Simulation summary

wolframite-type GaTaO4 (space group P2/c, No. 13) (-0.5% uniaxial strain along [100]) was studied in DD-RSH-CAM, where its theoretical band gap equals 6.39 eV. Measurements on unstrained GaTaO4 (P2/c) find a band gap of 4.61 eV (powder, diffuse reflectance).
Within MS1, YScIn2N4 (space group Pmm2, No. 25) (-3% uniaxial strain along [001], other dimensions held) is found to have a theoretical band gap of 1.86 eV.